Formula, Symmetry, Functional, V/N [Å^3/atom], experiment
cinnabar (HgS), P3221, PET-OMAD-S+D3(BJ) (machine-learned potential), 22, volume 23.55 Å³/atom (diffraction)